r2SCAN+rVV10, Reuss's bound at 300 K gives Be3PoTe2 (space group P3m1) a r2SCAN Reuss-averaged bulk modulus at room temperature of 55.8 GPa. r2SCAN, Reuss's bound at 300 K predicts that AlB2-type uranium diboride has a r2SCAN Reuss-averaged bulk modulus at room temperature of 188.6 GPa. In the lab, it shows a bulk modulus of 216 GPa. r2SCAN, Reuss's bound at 300 K gives La4Ti3O12 (space group R-3) a r2SCAN Reuss-averaged bulk modulus at room temperature of 154.3 GPa. r2SCAN, Reuss's bound at 300 K predicts that Zn6Mn5Ge3N14 (space group P3) has a r2SCAN Reuss-averaged bulk modulus at room temperature of 160.0 GPa. r2SCAN, Reuss's bound at 300 K predicts that MnCu (space group P4/nmm) has a r2SCAN Reuss-averaged bulk modulus at room temperature of 106.4 GPa. r2SCAN, Reuss's bound at 300 K gives YRh(BO3)2 (space group R-3) a r2SCAN Reuss-averaged bulk modulus at room temperature of 168.4 GPa. r2SCAN, Reuss's bound at 300 K gives AlRhO3 (space group R3m) a r2SCAN Reuss-averaged bulk modulus at room temperature of 234.0 GPa. r2SCAN, Reuss's bound at 300 K gives L12 Ni3Ge (space group Pm-3m) a r2SCAN Reuss-averaged bulk modulus at room temperature of 203.2 GPa. r2SCAN, Reuss's bound at 300 K gives ZnScGaS4 (space group I-4) a r2SCAN Reuss-averaged bulk modulus at room temperature of 42.3 GPa. r2SCAN, Reuss's bound at 300 K predicts that Y4MnGa12 (space group Im-3m) has a r2SCAN Reuss-averaged bulk modulus at room temperature of 74.7 GPa. r2SCAN, Reuss's bound at 300 K predicts that AlB2-type scandium diboride has a r2SCAN Reuss-averaged bulk modulus at room temperature of 187.7 GPa. When it is measured, the bulk modulus is 196 GPa (powder, high-pressure X-ray diffraction). r2SCAN, Reuss's bound at 300 K predicts that calcite-type TiBO3 (space group R-3c) has a r2SCAN Reuss-averaged bulk modulus at room temperature of 178.4 GPa. r2SCAN, Reuss's bound at 300 K predicts that copper germanide (Cu3Ge) (space group P6_3/mmc) has a r2SCAN Reuss-averaged bulk modulus at room temperature of 131.9 GPa. r2SCAN, Reuss's bound at 300 K predicts that ordered Hf0.75Zr0.25O2 (space group I-42m) has a r2SCAN Reuss-averaged bulk modulus at room temperature of 176.7 GPa. r2SCAN, Reuss's bound at 300 K predicts that beryllium aluminate (BeAl2O4) (space group R-3) has a r2SCAN Reuss-averaged bulk modulus at room temperature of 168.4 GPa. When BeAl2O4 (Pnma) is measured, the bulk modulus is 240 GPa (single crystal, aggregate average of measured single-crystal elastic constants). r2SCAN, Reuss's bound at 300 K gives Cu3Sn (space group P63/mmc) a r2SCAN Reuss-averaged bulk modulus at room temperature of 111.7 GPa. Experimentally, Cu3Sn (Pmmn) has a bulk modulus of 113.8 GPa (ultrasonic pulse-echo). r2SCAN, Reuss's bound at 300 K predicts that RhIrB2 (space group P-6m2) has a r2SCAN Reuss-averaged bulk modulus at room temperature of 290.9 GPa. r2SCAN, Reuss's bound at 300 K gives LaScSe3 (space group Pnma) a r2SCAN Reuss-averaged bulk modulus at room temperature of 62.0 GPa. r2SCAN, Reuss's bound at 300 K gives ordered Ba0.5Ca0.5LaOF3 (space group P4mm) a r2SCAN Reuss-averaged bulk modulus at room temperature of 85.4 GPa. r2SCAN, Reuss's bound at 300 K predicts that CoTe (space group P63/mmc) has a r2SCAN Reuss-averaged bulk modulus at room temperature of 74.8 GPa. r2SCAN, Reuss's bound at 300 K gives NiZn2 (space group Pnma) a r2SCAN Reuss-averaged bulk modulus at room temperature of 131.5 GPa. r2SCAN, Reuss's bound at 300 K predicts that PtHfO4 (space group Imma) has a r2SCAN Reuss-averaged bulk modulus at room temperature of 173.2 GPa. r2SCAN, Reuss's bound at 300 K predicts that Cu5Sn (space group F-43m) has a r2SCAN Reuss-averaged bulk modulus at room temperature of 118.5 GPa. r2SCAN, Reuss's bound at 300 K predicts that corundum-type Mg4Ta2O9 has a r2SCAN Reuss-averaged bulk modulus at room temperature of 155.4 GPa.